First-principles data

BiGaHf2Ti4O16 (P2/c)
functional: G0W0 with spin-orbit coupling
calculated band gap: 3.35 eV

intermetallic HfCd (P4mm), (0 0 1) facet
functional: r2SCAN meta-GGA
adsorption energy of O by r2SCAN: 0.16 eV

cubic Laves phase YRh2, (1 1 1) facet, slab: large
functional: the study of adsorption in BEEF-vdW (on RPBE's structures)
spread of the adsorption energy of H over BEEF-vdW's ensemble: 0.08 eV
spread of the adsorption energy of CH3 over BEEF-vdW's ensemble: 0.13 eV
spread of the adsorption energy of H less that of CH3 over BEEF-vdW's ensemble: 0.06 eV

barium ruthenium oxide (Ba8Ru7O24) (R-3m)
functional: r2SCAN meta-GGA
largest atomic moment: 1.33 μB
magnetisation: 0.00 T
lead of parallel spins over the best other order: -81 meV per magnetic atom

ZnTcO3F3 (Pmn2_1)
functional: r2SCAN meta-GGA
volume: 14.4 Å³ per atom

orthorhombic MnCoSi
functional: r2SCAN meta-GGA
largest atomic moment: 3.37 μB
magnetisation: 1.28 T
size of the spin polarisation at Fermi level: 5 %
lead of parallel spins over the best other order: 78 meV per magnetic atom
experiment: ordered moment 2.6 μB (for Mn, at 4.2 K, by neutron diffraction)

cubic perovskite lithium barium hydride
functional: r2SCAN meta-GGA
volume: 12.8 Å³ per atom

intermetallic MgPt8 (I4/mmm)
functional: r2SCAN meta-GGA
shear modulus: 88 GPa
Young's modulus: 236 GPa

Ba5Ta2O9I2 (P6_3/mmc)
functional: r2SCAN meta-GGA
volume: 23.3 Å³ per atom

Ta2Ru3Cd4 (I4/mmm), (001) surface
functional: r2SCAN meta-GGA
work function: 3.78 eV

BaLu2Hf4S12 (C2/m)
functional: r2SCAN meta-GGA
electronic permittivity by r2SCAN: 5.94

InI (indium(I) iodide) (Cmcm)
functional: r2SCAN+rVV10
density: 5.58 g/cm³
energy above competing phases: -50 meV/atom
cohesive energy: 2.57 eV/atom
experiment: density 5.32 g/cm³ (orthorhombic, 298 K), cohesive energy 2.35 eV per atom

tantalum nickel bismuth selenide (TaNi5BiSe) (Cmmm)
functional: r2SCAN+rVV10
density: 10.11 g/cm³
cohesive energy: 5.00 eV/atom
states at Fermi level: 0.499 per eV per atom

cesium calcium hydride (Cs7Ca2H11) (I4/mmm)
functional: r2SCAN+rVV10
shear modulus: 10 GPa
Young's modulus: 24 GPa

intermetallic CoCuAl2 (Fm-3m), (1 1 1) facet
functional: r2SCAN meta-GGA
work function: 4.33 eV

Ti5BSb3 (P6_3/mcm)
functional: DFT (PBEsol)
shear modulus: 90 GPa
Young's modulus: 220 GPa